Computed values

crystal & space group & system & functional & remark & result & measured \\
\hline
Ba$_2$SnOS$_3$ & Immm & - & rSCAN & - & theoretical band gap 1.0 eV & - \\
GeSi7 & R-3m & +0.8% biaxial strain in the (0001) plane & HSE06 & - & theoretical band gap 0.0 eV & - \\
SrZrTeO$_6$ & P312 & P = 6 GPa & r²SCAN & doubtful & hole mass (harmonic mean over directions) 5.950 m_e & - \\
Ru$_4$NiRh$_3$Co$_6$ & Pm & - & PBEsol & - & volume 12 Å³ per atom & - \\
Nb2WCo4Ag & Pmmm & - & r²SCAN & - & volume 13 Å³ per atom & - \\
NiFe & P42/mmc & started as P42/mmc & r²SCAN & - & volume 11 Å³ per atom & NiFe (P4/mmm): volume = 11.49 Å³/atom (diffraction) \\
L12 Fe$_3$Pt & - & +1% (111) biaxial strain, out-of-plane dimension fixed & PBEsol & - & net magnetic moment 2.1 μB per atom & unstrained Fe3Pt (Cu3Au type, Pm-3m): saturation moment per atom = 2.24 μB (0 K, ordered state) \\
MoFeB$_2$ & Pnma & - & r²SCAN & - & volume 9 Å³ per atom & - \\
ordered Ta$_{0.2}$Nb$_{0.8}$Ru & P2/m & P = 5 GPa & PET-OMat-S (machine-learned potential) & - & volume 16 Å³ per atom & - \\
C$_7$H$_{10}$O$_5$ & P2$_1$ & - & optB88-vdW & - & theoretical smallest direct gap 4.674 eV & - \\
Ti$_4$InSn & P$\bar{6}$m2 & - & SevenNet-0 (machine-learned potential) & - & formation energy -0.3 eV per atom & - \\
CuCNS & P6$_3$mc & - & PBEsol & - & theoretical smallest direct gap 2.295 eV & CuCNS (rhombohedral beta-CuCNS, R3m): smallest direct gap = 3.84 eV (film, UV-vis absorption) \\
gray As & R-3m & - & r²SCAN+D3(BJ) & - & lowest optical phonon at the zone centre (negative if imaginary) 191.2 cm⁻¹ & - \\
ordered Mg$_{0.25}$Cd$_{0.25}$Zn$_{0.5}$O & P3m1 & - & LDA & - & theoretical smallest direct gap 0.511 eV & - \\
scheelite-type ScVO4 & I41/a & -0.5% biaxial strain in the (001) plane & HSE06 & - & lattice constant a 4.824 Å; lattice constant c 10.71 Å; density 4.262 g/cm³; mean distance to the nearest neighbour 1.793 Å; shortest distance from V to its first shell of neighbours 1.715 Å; longest distance from V to its first shell of neighbours 1.715 Å & unstrained ScVO4 (I41/amd): density = 3600 kg/m³ \\
rock-salt InTe & - & uniaxial [111] strain of +1.2% & PBEsol & - & density of states within about 0.2 eV of the Fermi level 0.455 states/eV per atom; mean Fermi velocity 10.23 10⁵ m/s; energy relative to the unstrained cell 0.456 meV/atom; uniaxial stress, positive in tension 0.496 GPa & - \\